Calculated properties

## tetragonal Pd4TaW (P4/mmm, #123)
PET-OMAD-S (machine-learned potential) results
remark: without LO-TO splitting
highest zone-center phonon frequency: 209 cm-1

## rhombohedral TaS2 (R-3m, #166)
vdW-DF results
remark: without LO-TO splitting
highest zone-center phonon frequency: 356 cm-1
observed: TaS2 (2H, P63/mmc): highest zone-centre phonon 400 cm⁻¹ (Raman spectroscopy)